{"compound": "NbW2Pt3", "space_group": "P4/mmm", "method": "DFT-HSE06", "N(E) within ~0.2 eV of EF [states/eV per atom]": 0.637}
{"compound": "tetragonal Al5 Pd1 Y1", "space_group": "P4/mmm", "system": "lattice fixed to that of YNiAl5", "method": "DFT-HSE06", "N(E) within ~0.2 eV of EF [states/eV per atom]": 0.246}
{"compound": "orthorhombic Cu2 Ge1 Hg1 S2 Te2", "space_group": "Fmm2", "system": "+1.6% (010) biaxial strain", "method": "PBEsol+D3(BJ)", "N(E) within ~0.2 eV of EF [states/eV per atom]": 0.124, "strain energy Es [meV per atom]": 3.910, "mean in-plane normal stress in the tension-positive convention [GPa]": 1.793}
{"compound": "GaAl3As2Bi2", "space_group": "P3m1", "system": "on the lattice of GaAl3As2Sb2", "method": "LAK", "N(E) within ~0.2 eV of EF [states/eV per atom]": 0.028}
{"compound": "rhombohedral hafnium indium carbide", "space_group": "R-3m", "method": "DFT-HSE06", "N(E) within ~0.2 eV of EF [states/eV per atom]": 0.206, "average band velocity magnitude at EF [10⁵ m/s]": 7.707}
{"compound": "tetragonal Ga1 La3 O1", "space_group": "P4/mmm", "method": "vdW-DF-cx", "N(E) within ~0.2 eV of EF [states/eV per atom]": 0.937}
{"compound": "monoclinic B1 In2 N1 P2", "space_group": "Cm", "system": "-1.5% [001] uniaxial strain", "method": "DFT-PBEsol", "N(E) within ~0.2 eV of EF [states/eV per atom]": 0.054, "strain energy Es [meV per atom]": 1.274, "stress along the uniaxial loading direction (positive for tension) [GPa]": -1.642}
{"compound": "tetragonal Cd1 Ga1 Pt2", "space_group": "P4/mmm", "method": "HISS+SOC", "N(E) within ~0.2 eV of EF [states/eV per atom]": 0.199, "average band velocity magnitude at EF [10⁵ m/s]": 9.901}
{"compound": "tetragonal Cu1 Pt5", "space_group": "P4/mmm", "method": "PBEsol+SOC", "N(E) within ~0.2 eV of EF [states/eV per atom]": 1.325}
{"compound": "cubic Bi1 Ti3", "space_group": "Pm-3n", "method": "DFT (LDA)", "N(E) within ~0.2 eV of EF [states/eV per atom]": 1.738}
{"compound": "tetragonal copper gallium oxide", "space_group": "I-42d", "method": "DFT (LDA)", "N(E) within ~0.2 eV of EF [states/eV per atom]": 0.586}
{"compound": "cubic C1 N3 Nb3 Ti1", "space_group": "Pm-3m", "method": "DFT-r2SCAN", "remark": "doubtful", "N(E) within ~0.2 eV of EF [states/eV per atom]": 0.478}
{"compound": "tetragonal Ba1 P2 Pd2", "space_group": "I4/mmm", "method": "DFT-HSE06", "N(E) within ~0.2 eV of EF [states/eV per atom]": 0.495}
{"compound": "tetragonal Hf2 N4 Ti1 Zr1", "space_group": "P4mm", "method": "rVV10", "N(E) within ~0.2 eV of EF [states/eV per atom]": 0.360}
{"compound": "hcp ruthenium metal", "space_group": "P63/mmc", "method": "DFT-PBEsol", "N(E) within ~0.2 eV of EF [states/eV per atom]": 0.788, "average band velocity magnitude at EF [10⁵ m/s]": 6.606, "arithmetic mean of the Voigt and Reuss shear moduli [GPa]": 220.9, "modulus of elasticity (Hill average) [GPa]": 547.5, "stiffness matrix element C11 [GPa]": 635.1, "stiffness matrix element C12 [GPa]": 199.2, "lab value": "shear modulus 172.6 GPa, Young's modulus 430 GPa, C11 563 GPa, C12 188 GPa (hcp, 300 K)"}
{"compound": "cubic Ba2 O6 Sb1 Sn1", "space_group": "Fm-3m", "method": "DFT-r2SCAN", "N(E) within ~0.2 eV of EF [states/eV per atom]": 0.082}